Simulation summary

- orthorhombic Hf$_{3}$Ni$_{4}$Si$_{4}$ (space group #71): DFT (r2SCAN) volume 14 Å³/atom
- dolomite CaMgC2O6 (space group R-3), +1.6% uniaxial strain along [11-20]: DFT (r2SCAN) volume 11 Å³/atom; vs lab value: unstrained CaMgC2O6 (R-3): volume 10.69 Å³/atom (diffraction)
- monoclinic C$_{6}$H$_{8}$N$_{2}$O$_{2}$ (space group #14), external pressure of 0.5 GPa: rVV10 volume 8 Å³/atom; vs lab value: C6H8N2O2 (P21/c) at ambient pressure: volume 9.13 Å³/atom (100 K, diffraction)
- C14H10N4O4 (space group P-1), -0.8% uniaxial strain along [100]: rVV10 volume 10 Å³/atom; vs lab value: unstrained C14H10N4O4 (P-1): volume 10.53 Å³/atom (298 K, diffraction)
- orthorhombic SbTe$_{3}$ (space group #63): vdW-DF-cx volume 31 Å³/atom
- BaCa2MgSnSiO8 (space group P3): DFT (PBEsol) volume 13 Å³/atom
- orthorhombic In$_{4}$SnSb$_{2}$Se (space group #40): PET-OMAD-S (machine-learned potential) volume 34 Å³/atom
- tetragonal ordered Sn$_{0.5}$Si$_{6.5}$Pb (space group #111): DFT (r2SCAN) volume 23 Å³/atom
- Si2Ge3C (space group Cm): DFT (PBEsol) volume 17 Å³/atom
- monoclinic ordered Mg$_{3}$Pd$_{4}$Sb$_{0.5}$As$_{0.5}$ (space group #10): PET-MAD-S 1.6 (machine-learned potential) volume 16 Å³/atom
- monoclinic Ru$_{4}$NiAl$_{5}$ (space group #12): r2SCAN+rVV10 volume 13 Å³/atom
- orthorhombic NbVN$_{2}$ (space group #44): DFT (PBEsol) volume 10 Å³/atom
- orthorhombic TiVGe$_{2}$ (space group #25), biaxial ε$_{∥}$ = -3%, (100) plane: DFT (PBEsol) volume 15 Å³/atom
- hexagonal CdAl$_{2}$B$_{6}$ (space group #191): SG4 volume 9 Å³/atom
- monoclinic Na$_{6}$CdSn$_{2}$ (space group #12), external pressure of 2 GPa: PET-OMat-S (machine-learned potential) volume 27 Å³/atom
- cubic Li$_{3}$SeH (space group #221): DFT (LDA) volume 11 Å³/atom